L12 MgPt3 | DFT (r2SCAN) | mean atomic volume: 15.2 Å³ per atom; vs experimental value: MgPt3 (P4/mmm): volume 14.00 Å³/atom (diffraction)
Co3MoPt3Ti (P-4m2) | DFT (r2SCAN) | net magnetization: 0.50 Bohr magnetons per atom
CoNi3Si8 (Fmmm), neutral Co antisite on the Si site (Co_Si), supercell of 24 atoms | DFT (r2SCAN) | density of states N(E) averaged over approximately EF ± 0.4 eV: 0.257 states/eV per atom | spin polarization around the Fermi energy: -14.35 % | total spin moment per cell: 2.227 μ_B | maximum spin magnetic moment on a single atom: 1.763 μ_B
AgCu3Ru2 (Amm2) | PET-OMat-S (machine-learned potential) | mean atomic volume: 13.8 Å³ per atom